trigonal W3ReS6Se2 [P3m1, trigonal] was studied in vdW-DF (remark: doubtful: it includes the strain energy of another functional's geometry), where its heat of formation equals -0.58 eV per atom. Within PET-OMAD-S (machine-learned potential), rhombohedral ordered Al0.4Sc0.6N [R-3m, rhombohedral] is found to have a heat of formation of -1.75 eV per atom. Within DFT (LDA), IrCoSi2 [Pmn21] (remark: doubtful: it includes the strain energy of another functional's geometry) is found to have a heat of formation of -0.64 eV per atom. hexagonal Na2SeO [P6_3mc, hexagonal] was studied in DFT (LDA), where its heat of formation equals -0.98 eV per atom. Within DFT (PBEsol), trigonal MnCd4S5 [P3m1, trigonal] (remark: doubtful: it includes the strain energy of another functional's geometry) is found to have a heat of formation of -0.57 eV per atom. Within DFT (PBEsol), trigonal MgCd5O6 [P31m, trigonal] is found to have a heat of formation of -1.28 eV per atom. orthorhombic Be2ZnBr6 [C222, orthorhombic] was studied in DFT (r2SCAN), where its heat of formation equals -1.09 eV per atom. CsCl-type TiCu (CsCl-type input structure) was studied in DFT (PBE) (remark: doubtful: it includes the strain energy of another functional's geometry), where its heat of formation equals -0.04 eV per atom. In experiments on TiCu (P4/nmm), the formation enthalpy is -22.25 kJ/mol, or -0.1153 eV/atom (calorimetry). orthorhombic SnGeHf2O8 [Cmm2, orthorhombic] was studied in DFT (PBEsol), where its heat of formation equals -2.59 eV per atom. orthorhombic PdSn4 [Ccce, orthorhombic] was studied in DFT (PBEsol), where its heat of formation equals -0.30 eV per atom. When PdSn4 (Ccce) is measured, the formation enthalpy is -135 kJ/mol. Within DFT (PBE), half-Heusler HfNiSn [F-43m] is found to have a heat of formation of -0.62 eV per atom. tetragonal GaBP2 [P-4m2, tetragonal] was studied in r2SCAN+rVV10, where its heat of formation equals -0.27 eV per atom. Within PBE+U, tetragonal La2Tl2V3O10 [I4/mmm, tetragonal] is found to have a heat of formation of -2.68 eV per atom. Within vdW-DF-cx, monoclinic RuBi2FeO6 [C2/m, monoclinic] is found to have a heat of formation of -1.14 eV per atom. Within MACE-MPA-0 (machine-learned potential), trigonal Ge2Pb5C5 [P3m1, trigonal] (remark: doubtful: it includes the strain energy of another functional's geometry) is found to have a heat of formation of 1.36 eV per atom. Within LAK, hexagonal YPt4B [P6/mmm, hexagonal] (remark: doubtful: it includes the strain energy of another functional's geometry) is found to have a heat of formation of -0.80 eV per atom.